Experimentally, unstrained SiO2 (P3121) has a volume of 12.56 Å³/atom (diffraction). Tersoff (force field) gives α-quartz SiO2 (P3221) (-4.5% biaxial strain in the (0001) plane) a volume per atom of 13.1 Å³/atom.
PET-MAD-S 1.6+D3(BJ) (machine-learned potential) gives AlGa₂N₃ (P3m1, trigonal) a volume per atom of 11.0 Å³/atom.
When unstrained Te (P3121) is measured, the volume is 34.00 Å³/atom (diffraction). GGA-PBE gives Te (Pm3̄m, cubic) (-1.5% isotropic strain within the (110) plane) a volume per atom of 32.3 Å³/atom.
Measurements on NaS (R-3m) find a volume of 26.23 Å³/atom (diffraction). PBE+D3(BJ) predicts that beta-NaS has a volume per atom of 21.3 Å³/atom.
GGA-PBE predicts that ordered Cd₀.₂Hg₀.₈S (I4̄m2, tetragonal) (+1.5% strain applied along the [110] axis) has a volume per atom of 26.9 Å³/atom.
Experiment gives AsIn (F-43m) a volume of 27.79 Å³/atom (diffraction). DFT-LDA gives wurtzite AsIn (P6₃mc, hexagonal) a volume per atom of 27.8 Å³/atom.
In the lab, unstrained O4TaY (P2/c) shows a volume of 12.22 Å³/atom (diffraction). AM05 predicts that M'-O₄TaY (-1% isotropic strain within the (100) plane) has a volume per atom of 12.0 Å³/atom.
In experiments on unstrained Ir2Sc (Fd-3m), the volume is 16.53 Å³/atom (diffraction). MACE-MPA-0 (machine-learned potential) predicts that C15 Ir₂Sc (-0.8% isotropic strain within the (110) plane) has a volume per atom of 16.6 Å³/atom.
SCAN predicts that AgCu₂Zr (Fm3̄m, cubic) has a volume per atom of 15.3 Å³/atom.
GGA-PBE gives LiRh (P6̄m2, hexagonal) a volume per atom of 13.4 Å³/atom.
SevenNet-l3i5 (machine-learned potential) predicts that FeNbO₆Sn₂ (P4/mmm, tetragonal) has a volume per atom of 13.1 Å³/atom.
When FeSe (P4/nmm) is measured, the volume is 19.65 Å³/atom (293 K, diffraction). GGA-PBEsol predicts that FeSe (R3̄m, rhombohedral) has a volume per atom of 15.6 Å³/atom.